{"formula": "cubic Ge7C", "sg": "#215", "xc": "DFT (PBEsol)", "bulk elastic modulus [GPa]": 75}
{"formula": "Ga2TeSe", "sg": "P-6m2", "xc": "PET-OMAD-S+D3(BJ) (machine-learned potential)", "bulk elastic modulus [GPa]": 37}
{"formula": "cubic perovskite CaNbO3", "sg": "#221", "xc": "DFT (PBEsol)", "bulk elastic modulus [GPa]": 193}
{"formula": "FeCoNi", "sg": "Imm2", "xc": "SevenNet-l3i5 (machine-learned potential)", "bulk elastic modulus [GPa]": 219, "lab value": "FeCoNi (alloy, Fm-3m): bulk modulus = 177 GPa (from single-crystal sound velocities)"}
{"formula": "tetragonal In3Sb2As", "sg": "#119", "xc": "PET-OMAD-S (machine-learned potential)", "bulk elastic modulus [GPa]": 46}
{"formula": "trigonal TiTaN2", "sg": "#164", "xc": "PET-OMat-S (machine-learned potential)", "bulk elastic modulus [GPa]": 279}
{"formula": "hexagonal Ti6GaPb", "sg": "#187", "xc": "DFT (PBE)", "bulk elastic modulus [GPa]": 113}
{"formula": "cubic mercuric telluride", "sg": "#216", "xc": "revPBE+D3(BJ)", "bulk elastic modulus [GPa]": 41, "lab value": "bulk modulus = 43 GPa (zincblende)"}
{"formula": "rhombohedral ScIn2GaO6", "sg": "#146", "xc": "DFT (PBE)", "bulk elastic modulus [GPa]": 165}
{"formula": "HfSiO", "sg": "P4/nmm", "xc": "PBE+D3(BJ)", "bulk elastic modulus [GPa]": 189}
{"formula": "cubic ordered PbSn0.75Ge0.25", "sg": "#215", "xc": "MACE-MPA-0 (machine-learned potential)", "bulk elastic modulus [GPa]": 28}
{"formula": "LaLuSi2O7", "sg": "C2", "xc": "SevenNet-0 (machine-learned potential)", "bulk elastic modulus [GPa]": 127}
{"formula": "orthorhombic Pb3SSe2", "sg": "#71", "xc": "PET-MAD-S 1.6 (machine-learned potential)", "bulk elastic modulus [GPa]": 50}
{"formula": "hexagonal indium(III) phosphide", "sg": "#186", "case": "on the lattice of InAs", "xc": "AM05", "bulk elastic modulus [GPa]": 35, "lab value": "unstrained InP (F-43m): bulk modulus = 72.5 GPa"}
{"formula": "full-Heusler LiPd2Ge", "xc": "DFT (PBEsol)", "bulk elastic modulus [GPa]": 142}
{"formula": "Ti4AlC2Bi", "sg": "P-6m2", "xc": "PET-MAD-S 1.6 (machine-learned potential)", "bulk elastic modulus [GPa]": 126}
{"formula": "YGaN2", "sg": "P4/mmm", "case": "on the lattice of YInN2", "xc": "DFT (PBE)", "bulk elastic modulus [GPa]": 102}
{"formula": "cubic elemental tin", "sg": "#221", "case": "at 0.5 GPa", "xc": "PET-MAD-S 1.6 (machine-learned potential)", "bulk elastic modulus [GPa]": 46, "lab value": "Sn (β, I41/amd) at ambient pressure: bulk modulus = 58 GPa"}
{"formula": "cubic calcium tin oxide", "sg": "#221", "case": "on the lattice of PbSnO3", "xc": "DFT (PBEsol)", "bulk elastic modulus [GPa]": 134, "lab value": "CaSnO3 (Pnma): bulk modulus = 162.6 GPa (single crystal, single-crystal X-ray diffraction under pressure)"}
{"formula": "trigonal ordered MgS0.25Se0.25Te0.5", "sg": "#156", "xc": "MACE-MPA-0 (machine-learned potential)", "bulk elastic modulus [GPa]": 45}
{"formula": "rhombohedral Ca4Li2PbBi", "sg": "#166", "xc": "PET-OMAD-S (machine-learned potential)", "bulk elastic modulus [GPa]": 28}
{"formula": "zinc-blende GaAs", "sg": "F-43m", "xc": "PBE+D4", "bulk elastic modulus [GPa]": 70, "lab value": "bulk modulus = 74.8 GPa (single crystal, 300 K, from single-crystal elastic constants)"}
{"formula": "CsCl-type ScPt", "xc": "PET-OMAD-S (machine-learned potential)", "bulk elastic modulus [GPa]": 137}
{"formula": "monoclinic GeSi11", "sg": "#5", "xc": "GFN1-xTB (tight binding)", "bulk elastic modulus [GPa]": 83}